First-principles data

the (211) CaLaAlSiO6 surface in F-43m, No. 216 was studied in r²SCAN, where its specific surface energy equals 1.4 J m-2.
Within r²SCAN, Na3Ga(PO4)2 in P-1, No. 2 is found to have a volume of 12 Å³ per atom. When Na3Ga(PO4)2 (P-1) is measured, the volume is 12.20 Å³/atom (293 K, diffraction).
Sr2Pa2O7 in Fd-3m, No. 227 was studied in SCAN, where its enthalpy of formation equals -3.6 eV per atom.
Within HSE, Ag3VS4 in P-43m, No. 215 is found to have a calculated band gap of 0.6 eV.
Within r²SCAN, TiSiSb in P4/nmm, No. 129 is found to have a D_calc of 6.10 g/cm^3, a formation energy with respect to competing phases of 51 meV per atom, a cohesion energy of 4.44 eV per atom and a density of states at the Fermi level of 0.42 per eV per atom.
CsNb4O10 in P-1 was studied in r²SCAN, where its D_calc equals 4.11 g/cm^3, its formation energy with respect to competing phases equals 26 meV per atom, its cohesion energy equals 6.48 eV per atom and its density of states at the Fermi level equals 0.15 per eV per atom.
Na3O(N3) in P4/mbm, No. 127 was studied in r²SCAN+rVV10, where its D_calc equals 2.17 g/cm^3, its formation energy with respect to competing phases equals 42 meV per atom and its cohesion energy equals 3.60 eV per atom.
Ba4Sc3O8 in I4/mmm was studied in r²SCAN, where its enthalpy of formation equals -3.2 eV per atom.